Ti2Rh4Ni2B [I4/mmm], +2% uniaxial strain along [110] by r2SCAN → volume per atom 12.7 Å^3/atom
LaWO₄ [Cmmm] by r2SCAN-L → electronic DOS in a window of about ±0.2 eV centered on the Fermi energy 0.419 states/eV per atom
ScLaSe₃ [P2₁/m] by PBEsol → crystal density 5.357 g/cm³, mean nearest-neighbour distance 2.722 Å, cell length a 6.092 Å, unit-cell parameter b 4.120 Å, c 10.40 Å, angle between the a and c axes of the conventional cell 92.34 deg
Fe6InSi [P-6m2] by WC (remark: doubtful: it includes the strain energy of another functional's geometry) → ΔH_f -0.03 eV per atom
AlSb [F-43m] by PBEsol → ε(0) 13.2 [experiment: static permittivity 12.04]
Pb₄CdSnS₆ [P2/m] by HSE12s → theoretical band gap E_g 0.26 eV
TiCo₂P₂ [I4/mmm] by optPBE-vdW → total magnetic moment per atom 0.19 Bohr magnetons per atom
La₆CuAuAl₆Si₄ [P-62m], +1.5% equibiaxial strain in (0001) by SevenNet-0 (machine-learned potential) → strain-induced change in total energy 1.709 meV/atom, avg. in-plane stress (+ = tension) 0.828 GPa
Sc₄SnSe₃ [Cmmm] by MS2 → electronic DOS in a window of about ±0.2 eV centered on the Fermi energy 0.437 states/eV per atom
Nb5Mn [P4/mmm] by PET-OMat-S (machine-learned potential) → volume per atom 17.1 Å^3/atom
hexagonal dicobalt germanide by r2SCAN → crystal density 9.441 g/cm³, mean nearest-neighbour distance 2.347 Å, cell length a 3.957 Å, c 4.941 Å, mean first-shell distance at the Co site 2.539 Å [experiment: density 8.91 g/cm³ (hexagonal), a = 3.92, c = 5 Å (NiAs type)]
GeAsS3 [C2/m], on the lattice of SiAsS3 by r2SCAN+rVV10 → conduction-band effective mass 0.51 m_e
C₇H₉NO₂S [P1] by DD-r2SCANH → theoretical lowest direct bandgap 6.981 eV
cubic cesium silver bismuth bromide, +1% equibiaxial strain in (111) by CHGNet 0.3.0 (machine-learned potential) → volume per atom 38.0 Å^3/atom
MgCd₃Ga₅ [Fmm2], shear strain of +1.2% between the [100] and [001] directions by r2SCAN → mean nearest-neighbour distance 2.933 Å, minimum first-shell distance around Mg 2.952 Å, longest center-to-vertex distance in the Mg coordination polyhedron 3.064 Å
BaCuSeO₆ [P312], lattice parameters set to BaCuTeO₆ values by GAM → electronic DOS in a window of about ±0.2 eV centered on the Fermi energy 0.735 states/eV per atom
HfNi₃Si₄ [Pm] by MS2 → electronic DOS in a window of about ±0.2 eV centered on the Fermi energy 0.387 states/eV per atom
HfCrRuAl [F-43m], FM configuration by SCAN+rVV10 → maximum spin magnetic moment on a single atom 3.133 μB
CrRu₂ [C2/m], +1.2% equibiaxial strain in (001) by r2SCAN → volume per atom 13.1 Å^3/atom
SbS [P-3m1], +1% equibiaxial strain in (0001) by LDA → strain-induced change in total energy 1.472 meV/atom, avg. in-plane stress (+ = tension) 0.949 GPa
SrPd₂Si₂ [P4/nmm], shear strain of +2.25% between the [001] and [110] directions by PET-OMat-S (machine-learned potential) → strain-induced change in total energy 1.332 meV/atom, shear stress 1.010 GPa
Ag₂AlF₅ [Immm] by LDA → theoretical lowest direct bandgap 1.278 eV
ZrPt₂Se₆ [C2/m] by rev-vdW-DF2 (remark: doubtful: the gap is so narrow that the bands may be inverted) → directionally averaged hole effective mass (harmonic mean) 0.528 m_e
Rb2MnF6 [P63mc], spins alternating (0001) planes by LDA+U → total magnetic moment per atom 0.00 Bohr magnetons per atom